Calculations on monoclinic SnSi₃O₈ [C2, monoclinic] (in the GeSi₃O₈ lattice) with HSE06 yield a calculated E_g (direct) of 5.394 eV.
With PET-MAD-S 1.6 (machine-learned potential), we obtain for rhombohedral NaSbSeTe [R3m, rhombohedral] (remark: without LO-TO splitting) a highest-frequency Γ mode without LO–TO splitting of 174 cm^-1.
With LDA, we obtain for MgCd2S2Se [P3m1] (remark: without LO-TO splitting) a highest-frequency Γ mode without LO–TO splitting of 346 cm^-1.
With PBE, we obtain for rock-salt ZrC [Fm-3m] (+1.6% biaxial strain in the (110) plane) a mean density of states in a window of roughly ±0.2 eV centred on E_F of 0.155 states/eV per atom and an average electron speed at the Fermi level of 5.432 10⁵ m/s.
Calculations on a freestanding sheet of GeIn₂Te₄ with PBEsol yield a mean nearest-neighbor separation of 2.878 Å, an out-of-plane distance between the outermost atoms of 10.26 Å, a cell length a of 4.193 Å and an average nearest-neighbor distance at the 6-coordinate In site of 2.992 Å.
Calculations on A-type Y₂O₃ [P3̄m1, trigonal] with PBE yield a m_h* (harmonic average over directions) of 0.914 m0.
Calculations on SnSi2C3 [P3m1] (-3% biaxial strain in the (0001) plane, other dimensions held) with PBE (remark: doubtful: the gap is so narrow that the bands may be crossed or inverted) yield a calculated E_g (direct) of 1.774 eV.
With PET-OMAD-S (machine-learned potential), we obtain for monoclinic Sc₃GaAlN₅ [Cm, monoclinic] an E_form of -1.51 eV per atom.
With Stillinger-Weber (force field), we obtain for monoclinic Hg₂SSe [Cm, monoclinic] ((010) biaxial strain, ε = +0.8%) an E_strain of 0.946 meV per atom and a ⟨σ_∥⟩ (tension positive) of 0.711 GPa.
With PBE+D3(BJ), we obtain for monoclinic SnCdS₂ [Cm, monoclinic] a cell volume per atom of 22.0 Å³ per atom.
With PBE+U, we obtain for tetragonal Sr₂TiCrO₆ [P4/mmm, tetragonal] a cell volume per atom of 11.9 Å³ per atom.
Calculations on monoclinic W₃Mo₅ [C2, monoclinic] ((001) biaxial strain, ε = +1.2%) with PET-OMAD-S (machine-learned potential) yield an E_strain of 5.350 meV per atom and a ⟨σ_∥⟩ (tension positive) of 4.641 GPa.
With mBJ, we obtain for ScGa3O6 [Cm] (+2% biaxial strain in the (001) plane) a CBM effective mass of 0.41 m0.
With PBEsol, we obtain for trigonal Zn₂SSe [P3m1, trigonal] a cell volume per atom of 20.7 Å³ per atom.
Calculations on monoclinic SeS [C2, monoclinic] (C2 atomic arrangement with 33% mixed pairs) with PBEsol+D3 yield a cell volume per atom of 22.5 Å³ per atom.
Calculations on MoSi2-type Ti2Zn [I4/mmm] with PET-MAD-S 1.6 (machine-learned potential) (remark: doubtful: it relaxed to a cell whose proportions differ from the given one's by over 8%) yield a stiffness matrix element C44 of 104.3 GPa, a Poisson's ratio (Voigt–Reuss–Hill average) of 0.304, a longitudinal acoustic velocity (polycrystalline average) of 5.587 km/s, an aggregate shear-wave velocity V_S of 2.962 km/s and a Debye temperature (elastic) of 390.0 K.
With HSE06@PBE, we obtain for monoclinic Mg₂GaAl₃O₈ [C2/m, monoclinic] a calculated E_g (direct) of 5.536 eV.
Calculations on ZrSnS2Se2 [P3m1] (+1% uniaxial strain along [1-100]) with PET-MAD-S 1.6+D3(BJ) (machine-learned potential) yield an E_strain of 0.849 meV per atom and a longitudinal stress in uniaxial tension (+) or compression (−) of 1.105 GPa.
With r2SCAN, we obtain for rhombohedral Sc₂O₃ [R3̄c, rhombohedral] (uniaxial [11̄00] strain of -3%) a calculated E_g (direct) of 4.849 eV. Experimentally, unstrained Sc2O3 (Ia-3) has a band gap of 5.9 eV (single crystal).
Calculations on monoclinic V₄Nb₂N₃ [C2/m, monoclinic] with PBE yield an average nearest-neighbor distance at the 3-coordinate V site of 2.027 Å.
With AM05, we obtain for L10 CoPt [P4/mmm, tetragonal] a mean density of states in a window of roughly ±0.2 eV centred on E_F of 1.109 states/eV per atom, an average electron speed at the Fermi level of 3.824 10⁵ m/s, a spin polarization near the Fermi level of -64.11 % and a largest on-site spin moment of 1.927 μ_B. Measurements on CoPt (P4/mmm) find an ordered moment of 1.7 μB (for Co, on a powder).
Calculations on zinc-blende SiGe with GFN1-xTB (tight binding) (remark: without LO-TO splitting) yield a highest-frequency Γ mode without LO–TO splitting of 332 cm^-1. In the lab, Si0.5Ge0.5 (diamond-type random alloy, Fd-3m) shows a highest zone-centre phonon of 490 cm⁻¹ (film, 300 K, Raman scattering).
With PW91, we obtain for tetragonal ZrNb₂CN₂ [I4/mmm, tetragonal] ((110) biaxial strain, ε = +3%) a mean density of states in a window of roughly ±0.2 eV centred on E_F of 0.432 states/eV per atom.
Calculations on Y2Sc3AlN6 [P3m1] with SevenNet-l3i5 (machine-learned potential) yield a cell volume per atom of 12.1 Å³ per atom.
With r2SCAN, we obtain for rhombohedral Y₂InGaO₆ [R3, rhombohedral] a cell volume per atom of 12.8 Å³ per atom.
With PBEsol, we obtain for tetragonal Mg₂SeS [P4̄m2, tetragonal] a calculated density of 2.731 g/cm^3, a mean nearest-neighbor separation of 2.486 Å, a cell length a of 4.098 Å, a cell length c of 5.782 Å and an average nearest-neighbor distance at the 4-coordinate Mg site of 2.508 Å.
Calculations on rhombohedral In₄PAs₃ [R3m, rhombohedral] (at a pressure of 4 GPa) with PBEsol yield a cell volume per atom of 25.9 Å³ per atom.
Calculations on ScIn3B3 [R3m] with LDA yield a mean density of states in a window of roughly ±0.2 eV centred on E_F of 0.399 states/eV per atom.
With LDA (VWN), we obtain for a sheet of Fe2PCl (+1% uniaxial strain along a shortest lattice vector) (remark: doubtful: the cells may differ in a second way, such as a distortion that only some of them made, so their differences needn't come from the stated change) a net magnetic moment μ of 1.04 Bohr magnetons per atom.
Calculations on Cu3AuCl4 [I4/mmm] with PET-OMat-S (machine-learned potential) yield an E_form of -0.24 eV per atom.
Calculations on orthorhombic MnFePtNi₅ [Immm, orthorhombic] with PBEsol yield a longest Ni–neighbour distance in the first coordination sphere of 2.532 Å.
Calculations on rhombohedral MnFeCo₃Ni₃ [R3̄m, rhombohedral] (+1.6% (0001) biaxial strain, out-of-plane dimension fixed) with SevenNet-0 (machine-learned potential) yield an E_strain of 6.082 meV per atom and a ⟨σ_∥⟩ (tension positive) of 5.398 GPa.